With DFT-HSE06, we obtain for Ag1 As1 Sr2 (R-3m) a theoretical smallest valence-to-conduction band gap at the same k-point of 1.024 eV and a hole effective mass mh* harmonically averaged over directions of 1.043 m_0.
With DD-RSH-CAM, we obtain for chalcopyrite AgGaTe2 (+3.6% shear deformation between [100] and [001]) a theoretical smallest valence-to-conduction band gap at the same k-point of 1.293 eV. When unstrained AgGaTe2 (I-42d) is measured, the band gap is 1.32 eV.
Calculations on SrCaZrPbO6 (R3) (-1.6% uniaxial strain along [1-100]) with HSEsol+SOC yield a theoretical smallest valence-to-conduction band gap at the same k-point of 4.076 eV.
With DD-RSH-CAM, we obtain for NaBa4AuC2O10 (I-42m) (at 12 GPa) a theoretical smallest valence-to-conduction band gap at the same k-point of 6.477 eV.
With DFT-r2SCAN, we obtain for In2 Li2 Se3 Te1 (C2) (in the unit cell of Li2Ga2Se3Te) a theoretical smallest valence-to-conduction band gap at the same k-point of 2.147 eV.
Calculations on Mg2SiO4 (P-3m1) (+1% biaxial strain in the (0001) plane) with DD-RSH-CAM yield a theoretical smallest valence-to-conduction band gap at the same k-point of 9.084 eV. In experiments on unstrained Mg2SiO4 (forsterite, Pnma), the band gap is 8.8 eV.
Calculations on SnSSe (I212121) (on the lattice of GeSSe) with DFT (LDA) yield a theoretical smallest valence-to-conduction band gap at the same k-point of 1.215 eV.
With DFT-r2SCAN, we obtain for Mg3BAsO3 (P63/mmc) a theoretical smallest valence-to-conduction band gap at the same k-point of 1.383 eV.
Calculations on ordered Sc0.5Al0.5N (C2/m) (uniaxially strained by +1% along [100]) with B3PW91 yield a theoretical smallest valence-to-conduction band gap at the same k-point of 3.161 eV.
With HSE06+D3, we obtain for Au1 I1 S2 (C2221) a theoretical smallest valence-to-conduction band gap at the same k-point of 1.243 eV.
Calculations on Ga2 N4 Si1 Zn1 (I-42m) with DFT-HSE06 yield a theoretical smallest valence-to-conduction band gap at the same k-point of 3.981 eV.
Calculations on N3 W1 Y1 (Ama2) with DFT-HSE06 yield a theoretical smallest valence-to-conduction band gap at the same k-point of 2.729 eV.
With PBE0-1/3, we obtain for S2 Sb2 Se1 (R-3m) a theoretical smallest valence-to-conduction band gap at the same k-point of 1.919 eV. In the lab, S2 Sb2 Se1 (alloy, Pnma) shows a band gap of 1.42 eV (film, optical transmission).
With GW (G0W0 from r2SCAN), we obtain for O3 Pd1 Te1 (P21/m) (+0.5% equibiaxial strain in (001)) a theoretical smallest valence-to-conduction band gap at the same k-point of 2.179 eV.
With HISS, we obtain for Al2 As2 In3 P3 (R3m) a theoretical smallest valence-to-conduction band gap at the same k-point of 1.937 eV and a hole effective mass mh* harmonically averaged over directions of 0.255 m_0.
With DFT-HSE06, we obtain for ordered ZnS0.5Te0.5 (P-4m2) a theoretical smallest valence-to-conduction band gap at the same k-point of 1.873 eV.
With TASK, we obtain for Cd6SeS5 (P-62m) a theoretical smallest valence-to-conduction band gap at the same k-point of 1.903 eV.
Calculations on In1 Na1 Se3 Zr1 (P21/m) (in the unit cell of AgInZrSe3) with r2SCAN0 yield a theoretical smallest valence-to-conduction band gap at the same k-point of 2.085 eV.
Calculations on Pb2 Sn1 Sr1 Te4 (P2/m) (in the unit cell of CaPb2SnTe4) with WC yield a theoretical smallest valence-to-conduction band gap at the same k-point of 0.536 eV.
With evGW0@r2SCAN, we obtain for Cd2 Hg1 S4 Zn1 (R3m) (uniaxially strained by +1% along [1-100]) a theoretical smallest valence-to-conduction band gap at the same k-point of 1.537 eV.
Calculations on gamma-InSe (R3m) ((0001) biaxial strain, ε∥ = +2.4%, ε⊥ = 0) with HSE06+D3(BJ) yield a theoretical smallest valence-to-conduction band gap at the same k-point of 0.776 eV. Experiment gives unstrained InSe (rhombohedral, R3m) a smallest direct gap of 1.35 eV.
With rev-vdW-DF2, we obtain for Ba1 F1 Se2 Y1 (P4/mmm) a theoretical smallest valence-to-conduction band gap at the same k-point of 1.692 eV.
Calculations on ordered Mg0.8Cd0.2O (C2/m) with DFT-HSE06 yield a theoretical smallest valence-to-conduction band gap at the same k-point of 4.835 eV.
Calculations on Ge1 O4 Zr1 (Cmmm) (uniaxially strained by -1.5% along [100]) with DFT-HSE06 yield a theoretical smallest valence-to-conduction band gap at the same k-point of 3.149 eV.